Mn₂Ca₂N in P4/mmm, +1% isotropic strain within the (001) plane by PBE (remark: doubtful: differences from other cells or methods may come from unequal k-meshes, smearings or other settings) → largest spin moment on one atom 3.248 μB
cubic TaNaO₃ in Pm-3m, under 8 GPa by r²SCAN+rVV10 → calculated smallest direct gap 3.658 eV; vs lab value: TaNaO3 (orthorhombic, Pnma) at ambient pressure: band gap 4.1 eV (direct)
InGa₅P₆ in P3m1 by PET-MAD-S 1.6 (machine-learned potential) → formation energy -0.48 eV/atom
AgZnPt₂ in P4/mmm by PBE → formation energy -0.22 eV/atom
CaKCO₃F in P-6m2, +1% isotropic strain within the (0001) plane by HSE06@PBE → calculated smallest direct gap 6.157 eV
LuYLa₂O₆ in Pm by PBE (remark: doubtful: it includes the strain energy of another functional's geometry) → formation energy -3.42 eV/atom
rock-salt GeS in Fm-3m, under 5 GPa by PET-OMAD-S (machine-learned potential) (remark: without LO-TO splitting) → highest zone-center phonon frequency 56 cm-1
Ti₃HfSi₄ in Pmn2₁ by PW91 → volume 15.6 Å³/atom
rock-salt LiCl, +2% isotropic strain within the (110) plane by r2SCAN → energy relative to the unstrained cell 2.943 meV/atom, mean in-plane stress, positive in tension 1.459 GPa
Al₃Ga₄N₄Sb₃ in Cm by PBE+D4 → volume 16.6 Å³/atom
delta-TaN by PBE → volume 10.6 Å³/atom; vs lab value: TaN (P6/mmm): volume 11.28 Å³/atom (diffraction)
Bi₂O₂Te in R3m, under 4 GPa by rev-vdW-DF2 → change in volume -7.133 %